First-principles data

C2 Ti1 V1 (#166) was studied in PBEsol, where its volume per atom equals 9.3 Å^3/atom.
Within r2SCAN, CsCl-type YAu is found to have a K0 of 95 GPa.
the (101) Ag1 In1 Te2 surface (#122) was studied in r2SCAN+rVV10, where its specific surface energy equals 0.41 J m-2.
Within Boltzmann equation in r2SCAN+rVV10, Mg2 Te3 Zn1 (#9) is found to have a lattice thermal conductivity anisotropy ratio κ_max/κ_min at room temperature (BTE, r2SCAN) of 1.14, a κ_lat along the lowest-conductivity axis (T = 300 K, BTE, r²SCAN) of 9.39 W m⁻¹ K⁻¹, an average frequency-normalised phonon linewidth at room temperature (Boltzmann transport, r2SCAN) of 0.94 % and a mean κ_lat at room temperature obtained by solving the phonon Boltzmann equation with r2SCAN force constants of 9.97 W m⁻¹ K⁻¹.
Within r2SCAN, Ge4 Y5 (#64) is found to have a smallest principal value of the phonon-limited resistivity tensor at room temperature of 75.05 μΩ·cm.
Within AMSET without the carriers' screening of phonons (r2SCAN's bands fitted to HSE06's, with spin-orbit coupling), S2 Sc2 Te1 (#71) is found to have a polar optical phonon (POP) fraction of intrinsic electron scattering at 600 K of 96 %, an n-type power factor anisotropy at 600 K (AMSET, best-axis peak over worst-axis value at the same doping) of 2.2, a maximum n-type power factor along the best axis at 600 K (AMSET) of 20.1 μW/(cm K²), an n-type electrical conductivity from AMSET at a carrier density of 10¹⁹ cm⁻³ and T = 600 K of 24 S/cm and an electron mobility at n = 10¹⁹ cm⁻³ and 600 K (AMSET) of 15 cm²/Vs.
Mo2 Ni3 O11 Te1 (#12) was studied in HSE06, on the structure from r2SCAN+U, where its clamped-ion dielectric permittivity ε(∞) equals 4.36.
Within perturbation theory (r2SCAN), Ag2 Al1 In1 Te4 (#82) is found to have an AMSET input high-frequency relative permittivity of 8.5.
Within rev-vdW-DF2, cubic GeTe (without spin polarization) is found to have a volume per atom of 26.8 Å^3/atom. Experimentally, GeTe (Fm-3m) has a volume of 26.81 Å³/atom (diffraction).
Ba2 O1 Sb2 Zn2 (#194) was studied in r2SCAN+rVV10, where its ρ equals 6.04 g cm⁻³, its formation energy ΔEcp relative to the most competing phases equals -60 meV/atom and its atomization energy per atom equals 3.66 eV/atom.
Within HSE06, Cs2 Se3 Si1 (#12) is found to have a theoretical band gap of 3.16 eV.
Within r2SCAN+rVV10, Ag1 In1 S1 Se1 (#24) is found to have a ρ of 5.37 g cm⁻³, a formation energy ΔEcp relative to the most competing phases of 5 meV/atom and an atomization energy per atom of 3.41 eV/atom.